Computed values

[r2SCAN] HfN in Fm-3m: lattice parameter a = 4.522 Å; vs experimental value: a = 4.525 Å
[PBEsol] rutile-phase TiO2 doped substitutionally with 1 N in place of O and interstitially with 1 H per 16 formula units, lowest-energy configuration found, relaxed to zero stress, space group Cm, parent rutile axes with a ≤ b (remark: not checked against measurements; the rutile cell can't hold a distortion that may lower it): lattice parameter a = 4.572 Å, b = 4.635 Å, lattice constant c = 2.944 Å, formula unit volume V_fu = 31.20 Å3
[r2SCAN] h-BN-like GaN with 25% Sc substitution on the cation sublattice, layers constrained to be planar, epitaxially strained to the (0001) plane of the wurtzite phase at +2% biaxial strain, single Ga36Sc12N48 SQS (remark: not checked against measurements): lattice parameter a = 3.339 Å, c = 4.761 Å
[r2SCAN+rVV10] AlN in the NaCl (B1) structure containing 8.33% magnesium and 8.33% silicon on the metal sites, fully relaxed Al40Mg4Si4N48 supercell, one special quasi-random structure (remark: not checked against measurements): lattice parameter a = 4.041 Å
[r2SCAN+rVV10] GaN in the NaCl (B1) structure containing 33.3% magnesium and 16.7% niobium on the metal sites, fully relaxed Ga24Mg16Nb8N48 supercell, one special quasi-random structure (remark: not checked against measurements): lattice parameter a = 4.301 Å
[r2SCAN] Ir5Sn7 in I4mm: lattice parameter a = 8.580 Å, lattice constant c = 6.501 Å
[r2SCAN] h-BN-like AlN with 4.17% B substitution on the cation sublattice, layers constrained to be planar, epitaxially strained to the (0001) plane of the wurtzite phase at +1% biaxial strain, single Al46B2N48 SQS (remark: not checked against measurements): lattice parameter a = 3.117 Å, c = 4.437 Å
[r2SCAN] beryllium-doped wurtzite ZnO (4.17% of cation sites), fully relaxed Zn46Be2O48 supercell, one special quasi-random structure (remark: not checked against measurements): lattice parameter a = 3.211 Å, c = 5.177 Å
[r2SCAN] random diamond-cubic Si0.833Sn0.167 alloy: lattice parameter a = 5.623 Å, mean Si-Si bond length = 2.379 Å, ⟨d(Si-Sn)⟩ = 2.564 Å, mean Sn-Sn bond length = 2.733 Å
[LDA] polar orthorhombic (Pca21) Hf0.5Zr0.5O2 with Sn on 6.25% of the cation sites and uncompensated vacancies on 3.12% of the O sites, stress-free, one quasi-random Hf15Zr15Sn2O62 cell (remark: not checked against measurements): lattice parameter a = 5.217 Å, lattice parameter b = 4.981 Å, c = 5.033 Å
[r2SCAN] Hf0.5Zr0.5O2 (polar orthorhombic Pca2₁) doped with Ca on 6.25% of the cation sublattice and charge-balanced by vacancies on 3.12% of O sites, (111) thin film under +2% biaxial strain, one quasirandom Hf15Zr15Ca2O62 supercell (remark: not checked against measurements): lattice parameter a = 5.306 Å, lattice parameter b = 5.101 Å, c = 5.148 Å
[PBEsol] Zn/Hf co-substituted wurtzite Al0.67Sc0.33N with cation-site fractions of 2.08% Zn and 2.08% Hf, fully relaxed Al30Sc16HfZnN48 supercell, one special quasi-random structure (remark: not checked against measurements): lattice parameter a = 3.284 Å, c = 4.973 Å
[PBEsol] Er-doped rocksalt GaN with 33.3% of the cation sites substituted, fully relaxed Ga32Er16N48 supercell, one special quasi-random structure (remark: not checked against measurements): lattice parameter a = 4.517 Å
[LDA] zincblende AlN with 25% Yb cation substitution, fully relaxed Al36Yb12N48 supercell, one special quasi-random structure (remark: not checked against measurements): lattice parameter a = 4.524 Å
[r2SCAN] Ta2Be in I4/mcm: lattice parameter a = 6.0134 Å, lattice constant c = 4.8921 Å; vs experimental value: a = 6.01, c = 4.89 Å (C16)
[r2SCAN+rVV10] NaCl-type Zn0.67Mg0.33O with Ga on 12.5% of cation sites, compensated by 6.25% cation-site vacancies, fully relaxed Zn23Mg16Ga6O48 supercell, one special quasi-random structure (remark: not checked against measurements): lattice parameter a = 4.217 Å
[r2SCAN] GaN in the flat-layer P6_3/mmc-type hexagonal structure (planarity imposed), with Ca on 8.33% and Ge on 8.33% of cation sites, fully relaxed Ga40Ca4Ge4N48 supercell, one special quasi-random structure (remark: not checked against measurements): lattice parameter a = 3.372 Å, c = 4.651 Å
[r2SCAN+rVV10] wurtzite ZnO with Na on 4.17% of the cation sites and B on 4.17% of the cation sites, stress-free, one quasi-random Zn44Na2B2O48 cell (remark: not checked against measurements): lattice parameter a = 3.203 Å, c = 5.168 Å
[r2SCAN] MgAg2Cd in Fm-3m: lattice parameter a = 6.6408 Å; vs experimental value: a = 6.639 Å (diffraction)
[r2SCAN+rVV10] (100)-oriented 180° domain wall in tetragonal PbTi0.833Hf0.167O3, 180-site random alloy, single realization: cell length a (monodomain) = 3.924 Å, cell length c (monodomain) = 4.155 Å
[r2SCAN+rVV10] wurtzite ZnO with Be on 25% of the cation sites, stress-free, one quasi-random Zn36Be12O48 cell (remark: not checked against measurements): lattice parameter a = 3.089 Å, c = 4.976 Å
[r2SCAN] LuRu3B2 in P6/mmm: lattice parameter a = 5.442 Å, lattice constant c = 3.006 Å; vs experimental value: a = 5.454 Å (hexagonal CeCo3B2 type)
[r2SCAN] a random fcc Ag0.75Cu0.25 alloy: lattice parameter a = 3.992 Å, mean Ag-Ag bond length = 2.854 Å, ⟨d(Ag-Cu)⟩ = 2.794 Å, mean Cu-Cu bond length = 2.741 Å
[r2SCAN] h-BN-like Al0.67Sc0.33N with 16.7% La substitution on the cation sublattice, layers constrained to be planar, epitaxially strained to the (0001) plane of the wurtzite phase at -1% biaxial strain, single Al24Sc16La8N48 SQS (remark: not checked against measurements): lattice parameter a = 3.389 Å, c = 4.991 Å